- Ge2TiSiN4O2 in P1, C-on-N substitution (site 2 of 4), 25% C-doped: DFT (PBE) computed maximum gap around the Fermi energy 1.468 eV, computed occupied-unoccupied gap 0.841 eV
- rutile-type manganous fluoride: DFT (PBEsol) (remark: not the ground state; doubtful) computed energy gap 1.03 eV [observed: band gap 9.0 eV (rutile)]
- CoNiGeSi in P21: PET-OMat-S (machine-learned potential) bulk modulus K 173 GPa
- CdHfO3 in R3c: MACE-MPA-0 (machine-learned potential) ΔH_f -2.69 eV per atom
- PtNi3 in C2/m, (100) surface, 8.5 Å film: DFT-LDA (remark: doubtful: it includes the strain energy of another functional's geometry) E_surf 2.67 J/m²
- C15 NbCr2, neutral Cr-on-Nb antisite defect, niobium-rich, 24 atoms/cell: DFT-LDA (remark: doubtful: it includes the strain energy of another functional's geometry) ΔE_f 1.64 eV
- BP (boron monophosphide) in P-6m2, neutral O interstitial, 36-atom simulation cell: rev-vdW-DF2 largest atomic shift in the host crystal 0.214 Å
- In2GaP2As in Imm2, (010) surface, 6.1 Å film: DFT (r2SCAN) E_surf 0.80 J/m²
- WSe2 (tungsten(IV) selenide) in P63/mmc, neutral missing Se atom, biaxially strained by -4.5% in the (0001) plane, cell of 24 atoms: PBE+D3(BJ) computed maximum gap around the Fermi energy 0.606 eV, computed occupied-unoccupied gap 0.606 eV [observed: undoped WSe2 (P63/mmc): band gap 1.2 eV (indirect)]
- pyrite-type palladium diselenide: DFT (PBE) cell volume per atom 20.5 Å³ per atom [observed: PdSe2 (Pbca): volume 21.20 Å³/atom (diffraction)]
- In3GaTe2Se2 in P3m1, Cd substituting for In (next to 1 In and 3 Te), 1 in 12: PBE+D3(BJ) substitutional energy 0.59 eV
- shandite-type Ni3Sn2S2 in R-3m: DFT (PBE) lattice constant a 5.555 Å, lattice parameter c 13.22 Å [observed: a = 5.464, c = 13.196 Å (diffraction)]
- MoS2 (molybdenum(IV) sulfide), Fe-on-Mo substitution in a sheet, 14.3% Fe-doped: DFT-LDA (remark: doubtful) total magnetic moment per cell 0.221 μ_B, maximum atom-resolved spin moment 0.156 μ_B
- TaW in C2/m: DFT (PBEsol) ΔH_f -0.08 eV per atom
- VF4 in P21/c, sheet, 1 layer: DFT-LDA IP 7.70 eV
- δ-titanium(III) nitride, (0 0 1) facet, slab thickness = 4.2 Å: DFT (PBE) (remark: doubtful: it includes the strain energy of another functional's geometry) E_surf 1.25 J/m²
- ZrTiSeS5 in Pm: PBE+D3(BJ) harmonic average of the effective mass of holes over crystal directions 0.620 m0
- Zn, (0001) film, about 7 Å thick, with Al for the outermost Zn: RPBE work function 3.69 eV
- NaAlSi, (100) film, about 8 Å thick: PBE+D3(BJ) EA 3.22 eV
- ThB6 (thorium hexaboride) in Pm-3m, La-on-Th substitution, 1 of 4 replaced: LDA+SOC (remark: doubtful) substitutional energy -0.56 eV
- Si3CGe2 in P3m1, Sb-on-Si substitution (site 5 of 6), 16.7% Sb-doped: GFN1-xTB (tight binding) computed occupied-unoccupied gap 0.000 eV
- Si3C in R-3m, neutral missing Si atom (next to 3 C), 32-atom simulation cell: DFT (r2SCAN) largest atomic shift in the host crystal 0.267 Å
- ordered Zr0.5Ti0.5O2 in C2/m: rigid-ion Morse (force field) cell volume per atom 12.8 Å³ per atom
- Ta2O5 (tantalum(V) oxide), film with its surfaces parallel to the (010) planes, thickness: approx. 13 Å: DFT (PBE) computed min. direct gap 1.938 eV
- Pb6SSe5 in C2/m, P-on-Se substitution (site 3 of 3), 10% P-doped: DFT (PBE) lattice constant a 22.67 Å, lattice constant b 4.341 Å, lattice parameter c 7.497 Å, avg. dopant–NN distance (6 neighbors) 2.951 Å, relative change in mean atomic volume -1.817 %
- W2MoGe2Si4 in Fmm2: r²SCAN+SOC average DOS within approximately ±0.2 eV of the Fermi level 0.090 states/eV per atom
- ordered Ga0.5Al0.5P in R3m: PBE+D3(BJ) (remark: doubtful: it includes the strain energy of another functional's geometry) ΔH_f -0.49 eV per atom
- ZrGeO4 (zirconium orthogermanate) in Cmmm, (0 1 0) facet, slab thickness = 13.5 Å: rigid-ion Morse (force field) E_surf 2.14 J/m²
- NiIn2 in I4/mcm: DFT (PBE) (remark: without LO-TO splitting) top zone-centre optical mode 187 1/cm
- Sb2Se3 (antimony(III) selenide) in Pnma, neutral Se-on-Sb antisite defect (5-fold site), selenium-rich, 40 atoms/cell: PBE+D3(BJ) ΔE_f 0.99 eV
- SnGe3Si2N8 in Pm, B-on-Ge substitution (site 1 of 3), 1 of 6 replaced: r²SCAN+D3(BJ) (remark: doubtful) total magnetic moment per cell 0.417 μ_B, maximum atom-resolved spin moment 0.124 μ_B
- TiSi3C4 in P3m1, (11-20) facet, slab thickness = 6.3 Å: DFT (PBE) IP 4.90 eV